Within SevenNet-0+D3(BJ) (machine-learned potential), C4H2N2O4 (No. 14) (at 1.5 gigapascals) is found to have a cell volume per atom of 9.3 Å^3/atom. As measured, C4H2N2O4 (P21/c) at ambient pressure has a volume of 10.12 Å³/atom (293 K, diffraction).